First-principles data

## GaBPSb [P3m1], -1.5% axial strain in the [0001] direction
AM05 results
volume: 19 Å³/atom

## aluminum antimonide, pressurized to 2 GPa
DFT (PBEsol) results
remark: without LO-TO splitting
top optical phonon: 324 cm-1
measured: AlSb (F-43m) at ambient pressure: highest zone-centre phonon 319 cm⁻¹ (infrared reststrahlen reflectivity)